Simulation summary

compound; space group; system; method; remark; result; lab value
1T-TiSe2; P-3m1; (0001) surface; RPBE; -; adsorption energy of H by RPBE 0.83 eV; -
PdSnSe3; C2/m; neutral Pd vacancy; r²SCAN+rVV10; -; change of the net moment by a vacancy 0.00 μB; -
trigonal Zr16C; P-3m1; without spin polarization; DFT-r2SCAN; -; calculated band gap 0.00 eV; -
monoclinic ZnCd2Te3; Cc; -; DD-r²SCANH with spin-orbit coupling; -; calculated band gap 1.77 eV; -
rock-salt VC; Fm-3m; no spin; DFT-r2SCAN; -; "density 5.87 g/cm³; cohesive energy 6.68 eV/atom; states at Fermi level 0.537 per eV per atom"; "VC (cubic, Fm-3m): cohesive energy 6.9 eV per atom (atomization energy from thermochemical data at 298 K); VC (face-centred cubic, Fm-3m): density 5.77 g/cm³"
hexagonal Pt5Ca; P6/mmm; (10-10)-oriented surface; DFT-r2SCAN; -; surface energy 1.59 J/m²; -
triclinic RhPb15K8Cs8Cl48; P-1; -; r²SCAN+rVV10; the magnetic order is undecided; "largest atomic moment 0.73 μB; magnetisation 0.00 T; lead of parallel spins over the best other order 0.0 meV per magnetic atom"; -
orthorhombic ZnLiCl3; Cmc21; -; DD-RSH-CAM with spin-orbit coupling; -; calculated band gap 8.18 eV; -
ZrRh3B; Pm-3m; -; DFT-r2SCAN; -; "shear modulus 106 GPa; Young's modulus 276 GPa"; -
hexagonal Ti3Mg2O8; P63mc; -; r²SCAN+rVV10; -; volume 10.8 Å³ per atom; -
Ba12CuRu3O28; P1; -; DFT-r2SCAN; -; energy of formation -1.89 eV per atom; -
chalcopyrite CdSiP2; -; V_{Cd}⁰ defect; r²SCAN+rVV10; unsure; change of the net moment by a vacancy 0.00 μB; -
tetragonal BiLuO4; P4/nbm; (101)-oriented surface; DFT-r2SCAN; -; surface energy 1.14 J/m²; -
orthorhombic InAg6Sb; Pmm2; -; DFT-PBEsol; -; "shear modulus 29 GPa; Young's modulus 80 GPa"; -
rhombohedral NbHf4N5; R-3m; -; DFT-r2SCAN; -; volume 11.6 Å³ per atom; -
hexagonal Sn4Zr3Er2; P63/mcm; (0001)-oriented surface; DFT-r2SCAN; -; surface energy 1.14 J/m²; -
tetragonal AgPt15Si8; I-4m2; silver dissolved at low concentration; DFT-r2SCAN; -; "heat of solution of the dopant 0.89 eV; heat of solution of the dopant at saturation 0.89 eV; change of volume by one atom of the dopant 3.0 Å³; binding energy of the dopant with a vacancy 0.18 eV"; -
tetragonal Cu2PrSi2; I4/mmm; -; DFT-r2SCAN; -; "shear modulus 79 GPa; Young's modulus 194 GPa"; -
Nd2O2S; P-3m1; -; DFT-r2SCAN; -; volume 18.7 Å³ per atom; volume 18.31 Å³/atom (diffraction)
triclinic NbBi8Y7Sr16O48; P1; -; r²SCANh; -; "density 6.42 g/cm³; energy above competing phases 27 meV/atom"; -
sphalerite ZnSe; -; -; G0W0 from r²SCAN (with r²SCAN's spin-orbit coupling added); -; "calculated least direct gap by G0W0 with spin-orbit coupling 2.70 eV; calculated excess of the least direct gap over the band gap by G0W0 with spin-orbit coupling 0.00 eV"; -
orthorhombic AlYN2; Pmc21; -; DD-RSH-CAM; -; calculated band gap by DD-RSH-CAM 3.09 eV; -
U2NiC2; I4/mmm; -; DFT-r2SCAN; -; "density 12.73 g/cm³; energy above competing phases -11 meV/atom; cohesive energy 6.45 eV/atom; states at Fermi level 0.48 per eV per atom"; -
tetragonal Co3Fe13; P4/mmm; -; DFT-r2SCAN; -; energy of the cheapest swap of two unlike atoms -0.10 eV; -
tetragonal Sn7Be8GeAs16; I-4; -; r²SCANh; -; net moment 0.00 μB per atom; -
hexagonal Al5Sr2Ba; P63/mmc; -; DFT-r2SCAN; -; "density 3.41 g/cm³; energy above competing phases -10 meV/atom; cohesive energy 3.26 eV/atom; states at Fermi level 0.39 per eV per atom"; -
orthorhombic NiFe5; Cmmm; -; DFT-r2SCAN; -; volume 11.6 Å³ per atom; -
rhombohedral IrBa3NaO6; R-3c; -; DFT-r2SCAN; -; "shear modulus 44 GPa; Young's modulus 115 GPa"; -
monoclinic In31PdS32; Cm; -; DFT-r2SCAN; -; volume 24.1 Å³ per atom; -
triclinic Al8In3CoSb12; P1; (2-11)-oriented surface; r²SCAN+rVV10; -; surface energy 0.84 J/m²; -
MgZnSnO4; Imma; -; DFT-HSE06; -; "calculated least direct gap 3.93 eV; calculated band gap with spin-orbit coupling 3.94 eV"; -
monoclinic CoY4Se3; P2/c; (121)-oriented surface; DFT-r2SCAN; on (121), O next to Y, H to Co and Y; "barrier to splitting adsorbed H2O in r2SCAN 0.15 eV; energy of H2O's fragments side by side in r2SCAN -2.58 eV; transition-state energy for splitting H2O in r2SCAN -0.786 eV"; -